Task: estimate the LDA result for the (100) surface of WTaSi4 [Cmmm] (4.6 Å film).
Answer: work function φ 4.69 eV

Q: What does PBE give for Zr2CN [P4/mmm]?
A: The DOS near EF (about ±0.4 eV) is 0.243 states/eV per atom.

Q: What does PBEsol give for a Sb substitutional on Si (Sb(Si)) (next to 2 Ge, 3 Si and 5 W) in W₃Ge₂Si₄ [C2/m] (substitution level 1/12)?
A: The DOS near EF (about ±0.4 eV) is 0.212 states/eV per atom.

Task: estimate the r2SCAN result for the (110) surface of AlN [Fm-3m] (22.9 Å film).
Answer: ionization energy 4.71 eV
When AlN (P63mc) is measured, the ionisation energy is 9.5 eV (air-exposed epitaxial film, unchanged after sputter and anneal, synchrotron ARUPS).

Task: estimate the PET-MAD-S 1.6 (machine-learned potential) result for In₂Ga₄AlAuSb₈ [Cm].
Answer: E_f -0.16 eV per atom

Task: estimate the PBE result for Hf₂Zr₂WC₅ [R3̄m].
Answer: lattice parameter a 3.257 Å and unit cell dimension c 40.00 Å

Task: estimate the PBE result for Zr₃CN₂ [I4/mmm].
Answer: E_f -1.52 eV per atom

Q: What does WC give for a (110) slab of wakefieldite (YVO₄) (slab thickness = 5.0 Å)?
A: The surface formation energy is 0.84 J m-2.

Q: What does LDA give for the (11-20) surface of Al2O3 [R3m] (9.1 Å film)?
A: The calculated smallest direct gap is 3.466 eV.
In experiments on bulk Al2O3 (R-3c), the band gap is 8.8 eV.

Q: What does MS2 give for Co₃Al₂Fe [P3̄m1]?
A: The DOS near EF (about ±0.4 eV) is 0.311 states/eV per atom, the spin polarization ratio near the Fermi energy is 52.55 % and the largest atomic spin magnetic moment is 2.669 μB.

Q: What does PBE give for ScGaAlInO₆ [R3]?
A: The calculated E_gap is 3.44 eV.

Task: estimate the r2SCAN+D3(BJ) result for ordered Sb₂S₁.₅Te₁.₂₅Se₀.₂₅ [Pm].
Answer: ρ 5.401 g/cm³, average nearest-neighbor distance ⟨dNN⟩ 2.630 Å, lattice parameter a 11.60 Å, unit-cell parameter b 4.026 Å, unit cell dimension c 12.41 Å and interaxial angle β in the conventional cell 92.36 deg

Task: estimate the LDA result for Pd₁₂In₃Pb [Im3̄m].
Answer: ΔH_mix relative to Pd₃In (Pm3̄m) and Pd₃Pb (Pm3̄m) 3.341 meV atom⁻¹

Q: What does PET-MAD-S 1.6 (machine-learned potential) give for In₂NAs (112̄0) [R3m] (slab thickness = 7.7 Å)?
A: The surface formation energy is 0.40 J m-2.

Q: What does WC give for CdO [Fm-3m]?
A: The DOS near EF (about ±0.2 eV) is 0.041 states/eV per atom.

Q: What does PBE give for InGaAlAs₃ [Imm2] (remark: doubtful: the gap is so narrow that the bands may be inverted)?
A: The electron effective mass m* is 0.03 m_e.

Q: What does PBEsol give for ordered Sn₀.₅Ge₀.₅Se₀.₅Te₀.₅ (112̄0) [R3m] (slab thickness = 4.2 Å)?
A: The surface formation energy is 0.27 J m-2.

Q: What does PBEsol give for a neutral Cl monovacancy (V(Cl)) (1-fold site) in ordered CsGeCl₁.₅Br₁.₅ [Cm] (30-atom supercell)?
A: The calculated largest spacing between adjacent energy levels near the Fermi level is 0.541 eV and the calculated E_gap (HOMO-LUMO) is 0.020 eV.

Task: estimate the LDA result for a nanosheet of AgSbBr₄ [P2/m] (layer count 1) (remark: doubtful: it includes the strain energy of another functional's geometry).
Answer: E_f -0.69 eV per atom

Q: What does WC give for cubic Si₃N₄ (remark: doubtful: it includes the strain energy of another functional's geometry)?
A: The E_f is -1.17 eV per atom.
As measured, Si3N4 (Fd-3m) has a formation enthalpy of -776 kJ/mol (powder, oxide melt drop solution calorimetry).

Task: estimate the PBE result for a Sb substitutional on Sn (Sb(Sn)) (next to 5 S and 1 Se) in a sheet of TiSn₃S₇Se (16.7% Sb substitution).
Answer: work function φ 5.84 eV

Task: estimate the SevenNet-0 (machine-learned potential) result for ordered Mg₀.₆Zn₀.₃Cd₀.₁O [Pm].
Answer: E_f -2.12 eV per atom

Q: What does PBE give for Ge₅C₃ [P4̄3m]?
A: The E_f is 0.60 eV per atom.

Q: What does PBE give for a neutral Ge monovacancy (V(Ge)) in β-Ge₃N₄ (germanium-rich, 42 atoms/cell)?
A: The formation energy E_f is 8.76 eV.